Simulation summary

* Hf2PtGe [P21/m], on the lattice of Hf2CoGe: GGA-PBEsol calculated E_gap 0.00 eV
* trigonal PdNi6Co2In3 [P3m1, No. 156]: PET-OMat-S (machine-learned potential) C11 246.9 GPa, C12 121.8 GPa, C13 90.21 GPa, C33 234.9 GPa, C44 23.45 GPa
* HfZr3Pb2As2 [P3m1]: GGA-PBEsol (remark: without LO-TO splitting) highest phonon wavenumber at q = 0 (without LO–TO splitting) 270 cm-1
* rhombohedral V2AlC [R-3m, No. 166]: PET-OMat-S (machine-learned potential) average volume per atom 12.3 Å^3/atom
* VRhCoPd [Pmmm]: MACE-MPA-0 (machine-learned potential) average volume per atom 13.3 Å^3/atom
* hexagonal Ru2BC [P-6m2, No. 187]: GGA-PBEsol unit-cell parameter a 2.870 Å, length of lattice vector c 21.92 Å, D_calc 9.554 g/cm3, avg. NN distance r_NN 2.133 Å
* Sr2RuS4 [I4/mmm]: MACE-MPA-0 (machine-learned potential) lowest zone-centre optic mode frequency (negative when imaginary) -135.4 cm-1
* ilmenite-type ZnTiO3 [R-3, No. 148]: r2SCANh average volume per atom 10.3 Å^3/atom
* monoclinic NaAuSe2 [C2/m, No. 12]: optPBE-vdW average volume per atom 26.8 Å^3/atom; vs measured: NaAuSe2 (P21/c): volume = 23.74 Å³/atom (diffraction)
* orthorhombic WMoIrCu [Pmm2, No. 25]: SCAN calculated E_gap 0.00 eV
* tetragonal Pb2RuTaO6 [P4/mmm, No. 123]: TPSS electronic density of states near the Fermi level (within about 0.2 eV) 0.244 states/eV per atom, degree of spin polarisation around E_F -75.10 %, largest atomic spin magnetic moment 0.763 Bohr magnetons
* tetragonal Cu5CoAl4 [P4/mmm, No. 123]: PET-OMat-S (machine-learned potential) heat of formation -0.12 eV/atom
* tetragonal Au2Mn [I4/mmm, No. 139]: OFR2 average volume per atom 16.2 Å^3/atom
* TiMnFe4 [F-43m]: rSCAN (remark: doubtful: it includes the strain energy of another functional's geometry) heat of formation -0.13 eV/atom
* hexagonal BaAu3Cu2 [P6/mmm, No. 191]: LDA electronic density of states near the Fermi level (within about 0.2 eV) 0.457 states/eV per atom
* orthorhombic Ti2TaAl3 [Cmmm, No. 65]: LDA electronic density of states near the Fermi level (within about 0.2 eV) 0.690 states/eV per atom